Calculated properties

Hartree-Fock run on zinc-blende BP finished: calculated largest Eg near the Fermi energy = 7.944 eV, calculated energy separation between the highest filled and lowest empty states = 7.944 eV; vs experiment: band gap 2.2 eV (powder, optical spectroscopy)
revM11 run on SrSiO3 (Pm-3m) finished: calculated largest Eg near the Fermi energy = 10.78 eV, calculated energy separation between the highest filled and lowest empty states = 10.78 eV
GW (G0W0@r2SCAN) run on RbKAuSb (Amm2) finished: calculated largest Eg near the Fermi energy = 1.620 eV, calculated energy separation between the highest filled and lowest empty states = 1.620 eV
GGA-PBEsol run on Li2PtH6 (Fm-3m), indium at the platinum position, 1-in-8 replacement finished: calculated largest Eg near the Fermi energy = 0.699 eV, calculated energy separation between the highest filled and lowest empty states = 0.000 eV
DD-RSH-CAM run on stannite-type CuZn2InS4 finished: calculated largest Eg near the Fermi energy = 2.681 eV, calculated energy separation between the highest filled and lowest empty states = 2.681 eV
HISS run on 2H-ScCuO2, sulfur at the oxygen position, 1-in-16 replacement finished: calculated largest Eg near the Fermi energy = 3.877 eV, calculated energy separation between the highest filled and lowest empty states = 3.877 eV; vs experiment: undoped ScCuO2 (phase not stated): optical gap 3.3 eV
optPBE-vdW run on PbBiO2F (P21/m), Sn substituting for Pb, 1 in 6 finished: calculated largest Eg near the Fermi energy = 1.968 eV, calculated energy separation between the highest filled and lowest empty states = 1.968 eV
r2SCAN+rVV10 run on Mg2Cd3STe4 (Cm) finished: calculated largest Eg near the Fermi energy = 1.714 eV, calculated energy separation between the highest filled and lowest empty states = 1.714 eV
optB88-vdW run on YWN3 (Cmcm) finished: calculated largest Eg near the Fermi energy = 1.223 eV, calculated energy separation between the highest filled and lowest empty states = 1.223 eV
GGA-PBEsol run on Li2YScSe4 (P2/m), lead at the scandium position, 1-in-4 replacement finished: calculated largest Eg near the Fermi energy = 1.008 eV, calculated energy separation between the highest filled and lowest empty states = 0.000 eV
PBE0-1/3 run on wurtzite InAs finished: calculated largest Eg near the Fermi energy = 1.540 eV, calculated energy separation between the highest filled and lowest empty states = 1.540 eV; vs experiment: InAs (wurtzite, P63mc): band gap 0.44 eV (nanostructure, 300 K, polarized photocurrent spectroscopy)
DSH run on Ga3Al5As8 (Pmm2), indium at the gallium position (site 1 of 2), 1-in-6 replacement finished: calculated largest Eg near the Fermi energy = 2.125 eV, calculated energy separation between the highest filled and lowest empty states = 2.125 eV
DD-RSH-CAM run on RbAg2FeV2O8 (P-3), neutral Fe interstitial, 42-atom cell (remark: not the ground state; doubtful) finished: calculated largest Eg near the Fermi energy = 1.774 eV
GGA-PBEsol run on RbMgBO3 (P213), neutral O vacancy, 24-atom cell finished: calculated largest Eg near the Fermi energy = 2.653 eV, calculated energy separation between the highest filled and lowest empty states = 2.653 eV
r2SCAN0 run on CaSnO3 (R-3) finished: calculated largest Eg near the Fermi energy = 6.158 eV, calculated energy separation between the highest filled and lowest empty states = 6.158 eV; vs experiment: band gap 4.4 eV (powder, optical absorption)
HSE run on MgB7 (C2/m), lutetium at the magnesium position (2-fold site), 1-in-8 replacement finished: calculated largest Eg near the Fermi energy = 1.748 eV, calculated energy separation between the highest filled and lowest empty states = 0.000 eV; vs experiment: undoped MgB7 (Imma): band gap 1.9 eV (single crystal, UV-vis spectroscopy)
TASK run on PtBr2I2 (C2/m), selenium at the bromine position, 1-in-10 replacement finished: calculated largest Eg near the Fermi energy = 0.310 eV, calculated energy separation between the highest filled and lowest empty states = 0.310 eV
r2SCAN+D3(BJ)-ATM run on Ga3Al4As7 (Cm), neutral missing aluminum atom (site 1 of 4), 28 atoms per supercell (remark: doubtful: the moment doesn't fit the electron count, so bands are partly filled on this k-mesh) finished: calculated largest Eg near the Fermi energy = 1.067 eV, calculated energy separation between the highest filled and lowest empty states = 0.000 eV
DD-r2SCANH run on monoclinic CaGe2O5, cadmium at the calcium position, 25% Cd-doped finished: calculated largest Eg near the Fermi energy = 5.828 eV, calculated energy separation between the highest filled and lowest empty states = 5.828 eV
TASK run on KSrRhH6 (F-43m), neutral missing hydrogen atom, 36 atoms per supercell (remark: doubtful) finished: calculated largest Eg near the Fermi energy = 1.865 eV
r2SCAN+D4+SOC run on Zn2SiO4 phase II finished: calculated largest Eg near the Fermi energy = 3.441 eV, calculated energy separation between the highest filled and lowest empty states = 3.441 eV; vs experiment: Zn2SiO4 (willemite, R-3): band gap 5.4 eV
TASK run on In2Ga2Al3N7 (Cm), B substituting for Al (site 3 of 3), 1 in 6 finished: calculated largest Eg near the Fermi energy = 2.399 eV, calculated energy separation between the highest filled and lowest empty states = 2.399 eV
r²SCAN run on CsCuCdSe2 (Cmme), S substituting for Se, 1 in 12 finished: calculated largest Eg near the Fermi energy = 2.032 eV, calculated energy separation between the highest filled and lowest empty states = 2.032 eV
TPSSh run on Sc3InAl2N6 (P-3m1), neutral missing aluminum atom, 48 atoms per supercell (remark: doubtful: the moment doesn't fit the electron count, so bands are partly filled on this k-mesh) finished: calculated largest Eg near the Fermi energy = 1.505 eV, calculated energy separation between the highest filled and lowest empty states = 0.000 eV, total spin moment per cell = 2.333 μB, maximum spin magnetic moment on a single atom = 0.276 μB